GGA-PBEsol predicts that TaCa2RbO5 (No. 71) has an electron effective mass of 1.03 m0.
r²SCAN predicts that Co2Mo (No. 71) has a cell volume per atom of 12.3 A^3/atom.
r²SCAN+D3(BJ) predicts that Ag2MgSiS4 (No. 121) (at 2 GPa) has a total (electronic + ionic) dielectric constant of 7.4.
optPBE-vdW gives CuAu-ordered AlGaN2 (P-4m2) a ΔH_mix relative to GaN (F-43m) and AlN (F-43m) of 1.488 meV atom⁻¹.
When Ta3N5 (Cmcm) is measured, the formation enthalpy is -849.8 kJ/mol (powder, high-temperature oxide melt drop solution calorimetry). r²SCAN predicts that Ta3N5 (No. 63) has a heat of formation of -1.30 eV atom⁻¹.
BLYP predicts that ScAlN2 (Pmmn) (+3% uniaxial strain along [100]) has an energy relative to the unstrained structure of 11.25 meV atom⁻¹ and an axial stress under uniaxial loading (tensile positive) of 11.47 GPa.
rMS-RPBEl predicts that Ta2Ge (No. 140) has a density of states within about 0.2 eV of the Fermi energy of 0.574 states/eV per atom.
HSE predicts that Lu2MoO6 (I-42m) has a theoretical energy band gap of 5.06 eV.
In the lab, MoTe2 (P63/mmc) shows a smallest direct gap of 1.06 eV (roughly, as the A exciton's energy, at an unstated temperature, by spectroscopic ellipsometry, on exfoliated multilayer flakes). DD-r²SCANH gives hexagonal MoTe2 (-1.5% uniaxial strain along [0001]) a theoretical lowest direct bandgap of 1.309 eV.
GGA-PBEsol gives SnRaF6 (No. 148) (at 6 GPa) a theoretical energy band gap of 5.33 eV.
PET-OMAD-S (machine-learned potential) predicts that GeSi7 (P3m1) (-0.5% biaxial strain in the (10-10) plane) has a cell volume per atom of 20.2 A^3/atom.
r²SCAN+D3(BJ) gives BiSbSTeSe (Cm) an average nearest-neighbor distance around Te (CN = 3) of 2.999 Å and an average nearest-neighbor distance around Se (CN = 3) of 2.909 Å.
PET-OMat-S (machine-learned potential) gives Mo5Nb2Ta (No. 139) (-1% biaxial strain in the (001) plane) a cell volume per atom of 16.4 A^3/atom.
HSE03 predicts that Zr3TaCN3 (No. 25) (remark: doubtful: the k-mesh, or the interpolation on it, may be too coarse) has a density of states within about 0.2 eV of the Fermi energy of 0.263 states/eV per atom.
optB86b-vdW gives CrSr2O2Cl2 (No. 139) (on the lattice of Sr2CoO2Cl2) a largest atomic spin magnetic moment of 3.451 μ_B.
LDA gives Ta5Ru (Cmmm) a density of states within about 0.2 eV of the Fermi energy of 0.804 states/eV per atom.